Simulation summary

Crystal & Symmetry & experimental value & Functional & Result \\
\hline
hcp Co & P63/mmc & longitudinal speed of sound 5798 m/s (hcp, polycrystal), transverse speed of sound 3.1 km/s (293 K), Debye temperature 445 K (low-temperature value) & revPBE & longitudinal speed of sound 6.12 km/s; transverse speed of sound 3.33 km/s; Debye temperature 495 K \\
ferberite (FeWO4) & P2/c & volume 11.25 Å³/atom (diffraction) & DFT-PBEsol & volume 10.8 Å³/atom \\
perovskite BaZrS3 & Pnma & a = 7.076, b = 9.991, c = 7.027 Å (single crystal, 296 K, single-crystal X-ray diffraction, on the paper's own axes) & DFT-r2SCAN & lattice constant a 7.129 Å; lattice constant b 10.025 Å; lattice constant c 7.039 Å \\
L21 Ni2TiSn & - & formation enthalpy -187 kJ/mol, or -0.485 eV/atom (298 K, direct reaction calorimetry) & rev-vdW-DF2 & energy of formation -0.46 eV/atom \\
Heusler Pd2HfGa & - & - & DFT-r2SCAN & volume 16.1 Å³/atom \\
hcp Re & P63/mmc & C33 682.7 GPa (single crystal, 300 K), C44 162.5 GPa (single crystal, 300 K), C66 171.4 GPa (hexagonal, single crystal, 298 K) & optB86b-vdW & elastic constant C33 690 GPa; elastic constant C44 160 GPa; elastic constant C66 177 GPa \\
double perovskite Ba2NiWO6 & - & - & DFT-HSE06 & Debye temperature 438 K \\
NaCl-type BaO & - & bulk modulus 66.2 GPa (halite, 298 K, isothermal, K' fixed at 5.7) & revPBE+D3 & bulk modulus 70 GPa \\
monoclinic TlGaSe2 & - & - & OFR2 & energy of formation -0.61 eV/atom \\
Ba4Ru3O10 & Cmce & - & DFT (LDA) & elastic constant C33 190 GPa; elastic constant C44 51.8 GPa; elastic constant C66 46.4 GPa \\
spinel FeCr2S4 & - & formation enthalpy -488 kJ/mol (at 298 K, by galvanic cell measurements) & vdW-DF2 & energy of formation -0.78 eV/atom \\
NaCeP2Se6 & P21/c & - & optB86b-vdW & net moment 0.10 μB/atom \\
BeAlSiO4(OH) & P21/c & - & DFT-r2SCAN & elastic constant C33 326 GPa; elastic constant C44 109 GPa; elastic constant C66 82.7 GPa \\
Na2Ga2GeS6 & Fdd2 & volume 23.31 Å³/atom (293 K, diffraction) & r²SCAN+rVV10 & volume 23.2 Å³/atom \\
rock-salt BaS & Fm-3m & volume 32.58 Å³/atom (diffraction) & DFT-r2SCAN & volume 33.2 Å³/atom \\
ThSi & Pnma & a = 7.88, b = 4.15, c = 5.89 Å (diffraction, on the paper's own axes) & DFT-r2SCAN & lattice constant a 7.990 Å; lattice constant b 4.127 Å; lattice constant c 5.917 Å \\
CuSe3Br & Pmna & - & DFT-HSE06 & energy of formation -0.23 eV/atom \\
Sr2ZnSn2OS6 & P-421m & - & SCAN & energy of formation -1.38 eV/atom \\
NaBO2 & R-3c & formation enthalpy -975.7 kJ/mol (298 K) & BEEF-vdW & energy of formation -2.29 eV/atom \\
TbVO4 & I41/amd & bulk modulus 122 GPa (zircon, powder, 300 K, high-pressure synchrotron XRD) & revTPSS & bulk modulus 133 GPa \\
Ba(N3)2 & P21/m & - & r²SCAN0 & calculated band gap 6.14 eV \\
EuVO4 & I41/amd & - & revPBE & net moment 1.00 μB/atom \\
layered perovskite Sr2RuO4 & - & shear modulus 66.8 GPa (a Voigt average, at room temperature, from the elastic constants, on a single crystal), C11 232 GPa (single crystal, 300 K, resonant ultrasound spectroscopy), C12 106 GPa (single crystal, 300 K, resonant ultrasound spectroscopy), C13 71 GPa (300 K, resonant ultrasound spectroscopy) & rev-vdW-DF2 & isotropic shear modulus 66.5 GPa; isotropic Young's modulus 173 GPa; isotropic Poisson's ratio 0.303; elastic constant C11 248 GPa; elastic constant C12 143 GPa; elastic constant C13 73.6 GPa \\
YbB6 & Pm-3m & Debye temperature 265 K (298 K, from elastic constants, derived from measured elastic constants) & BEEF-vdW & longitudinal speed of sound 6.79 km/s; transverse speed of sound 3.82 km/s; Debye temperature 534 K \\